Crystal & Symmetry & Case & Theory & Remark & Result & measured \\
\hline
BiAlO4 & P-421m & - & HSE & - & calculated electronic band gap 1.3 eV & - \\
HfSm$_2$N$_3$ & Fddd & - & r²SCAN & 4f moments left out & total magnetic moment per atom 0.0 μ_B/atom & - \\
Al$_5$LiSb$_4$Te$_2$ & C2 & - & r2SCAN+rVV10 & - & bulk modulus B$_0$ 48 GPa & - \\
Ga$_4$Co$_2$O$_9$ & C2/m & - & r2SCAN+U & - & ρ 5.99 g/cc; E$_{hull}$ (compound itself excluded from the hull) 41 meV/atom & - \\
LaSiCN & Cmce & - & HSE & - & calculated electronic band gap 1.0 eV & - \\
Rb2LiFeF6 & Fm-3m & - & r2SCAN+U & - & V/N 14 A^3/atom & Rb2LiFeF6 (R-3m): volume = 14.37 Å³/atom (diffraction) \\
CuSc$_2$Si & I4$_1$md & - & r2SCAN+rVV10 & - & E$_{hull}$ (compound itself excluded from the hull) 39 meV/atom; density of states at the Fermi level 0.56 per eV per atom & - \\
NiSr$_2$O$_4$ & I4/mmm & neutral O vacancy defect (Vac$_\text{O}$) & r²SCAN & - & change in net spin moment caused by a single vacancy -1.6 μB & - \\
TiLi$_2$N$_2$ & I4$_1$/acd & - & r²SCAN & - & V/N 11 A^3/atom & - \\
Bi$_3$SbTe$_6$ & P2$_1$/m & - & G0W0@r2SCAN (with r2SCAN's spin-orbit coupling added) & - & calculated direct QP gap (G₀W₀+SOC) 0.64 eV; calculated difference between the direct and fundamental band gaps (G0W0+SOC) 0.03 eV & - \\
CdHf (010) surface & Cmcm & - & GGA-PBEsol & - & surface energy 1.2 J m-2 & - \\
Re3Ni2Ir & Pmma & - & r²SCAN & - & root-mean-square band velocity at E$_F$ 3.10 10⁵ m/s; unscreened plasma frequency along a 4.22 eV; plasma energy along the b direction 3.70 eV; plasma frequency for light polarized along c 2.90 eV & - \\